Within rigid-ion Morse (force field), MgSnSiO$_5$ (Amm2) (+2.4% [001] uniaxial strain) is found to have a volume of 11.5 Å³/atom.
Within PET-OMat-S (machine-learned potential), Rb$_4$ZrSe$_4$ (P-43m) ((110) biaxial strain, ε = +2%) is found to have a volume of 40.4 Å³/atom.
Ge$_5$C (P3m1) was studied in LAK, where its volume equals 20.4 Å³/atom.
Within DFT (PBE), TiPt2NiSi4 (Pm) (-2% biaxial strain in the (010) plane) is found to have a volume of 14.6 Å³/atom.
WPdSi (Pnma) was studied in PET-MAD-S 1.6 (machine-learned potential) (remark: doubtful: it relaxed to a cell whose proportions differ from the given one's by over 8%), where its volume equals 14.6 Å³/atom.
ordered Sn$_{0.2}$Ge$_{0.4}$Si$_{0.4}$ (R3m) ((0001) biaxial strain, ε = -1.2%) was studied in GFN1-xTB (tight binding), where its volume equals 24.3 Å³/atom.
ordered GaP$_{0.4}$As$_{0.4}$Sb$_{0.2}$ (R3m) was studied in DFT (PBEsol), where its volume equals 22.7 Å³/atom.
Within revPBE, TiMoHf2 (Fm-3m) (remark: doubtful) is found to have a volume of 19.3 Å³/atom.
Within vdW-DF-cx, Al4PbSi (R3m) is found to have a volume of 21.2 Å³/atom.
LiBSe$_2$ (R3m) was studied in PBE+D3(BJ), where its volume equals 17.6 Å³/atom.
Within DFT (PBE), Ti2AlN3 (P-3m1) is found to have a volume of 9.3 Å³/atom.
Fe (I4/mmm) was studied in EAM (force field) (remark: doubtful), where its volume equals 11.9 Å³/atom. In experiments on Fe (Im-3m), the volume is 11.77 Å³/atom (300 K, diffraction).
W2MoO9 (P-3m1) was studied in DFT-LDA, where its volume equals 13.5 Å³/atom.
LuTaO4 (P-4m2) (at 12 GPa) was studied in LAK, where its volume equals 10.7 Å³/atom. In the lab, LuTaO4 (P2/c) at ambient pressure shows a volume of 11.92 Å³/atom (diffraction).
ordered In$_{0.5}$Ga$_{0.5}$N (Pmc2$_1$) (-0.75% [010] uniaxial strain) was studied in GFN1-xTB (tight binding), where its volume equals 14.8 Å³/atom.
Within r2SCAN meta-GGA, SrTl (Pm-3m) ((001) biaxial strain, ε = +2.4%) is found to have a volume of 34.5 Å³/atom. In the lab, unstrained SrTl (Pm-3m) shows a volume of 32.92 Å³/atom (diffraction).